Computed values

r2SCAN+rVV10 gives orthorhombic GeS(001) on a cubic TiNiSn(110) substrate an ideal work of separation of 1.62 J/m², a shortest distance across the interface of 2.17 Å and an interfacial dipole energy of 0.141 eV.
r2SCAN predicts that the (101) surface of YCu2Si2 (I4/mmm) has an E_vac − EF of 3.15 eV.
HSE06 with r2SCAN's spin-orbit shift gives the phosphorene/PtTeS vdW heterojunction (remark: unreliable, as it has next to no gap) a theoretical energy gap of the bottom layer of 1.23 eV and a theoretical energy gap of the top layer of 1.55 eV.
r2SCAN+rVV10 predicts that tetragonal Cu2CdGeSe4(001) on a cubic ZnSe(100) substrate has an ideal work of separation of 1.03 J/m², a shortest distance across the interface of 2.37 Å and an interfacial dipole energy of -0.627 eV.
r2SCAN gives titanium silicon carbide (Ti3SiC2) (P6_3/mmc, No. 194) a mean atomic volume of 12.0 Å^3/atom. As measured, Ti3SiC2 (P63/mmc) has a volume of 12.06 Å³/atom (diffraction).
r2SCAN+rVV10 gives orthorhombic Si2N2O(110) on an InSe(0001) (P6_3/mmc) substrate an ideal work of separation of 0.427 J/m², a shortest distance across the interface of 2.51 Å and an interfacial dipole energy of 1.31 eV.
r2SCAN+rVV10 with HSE06 band edges predicts that the rhombohedral GeSb2Te4(0001)/trigonal Mg4Nb2O9(0001) heterojunction has a hole barrier from the film into the substrate of 1.52 eV and an electron barrier from the substrate into the film of -3.50 eV.
r2SCAN+rVV10 predicts that orthorhombic Sb2S3(100) on a cubic GaAs(100) substrate, fit 2 has an ideal work of separation of 0.309 J/m², a shortest distance across the interface of 2.43 Å and an interfacial dipole energy of -0.572 eV.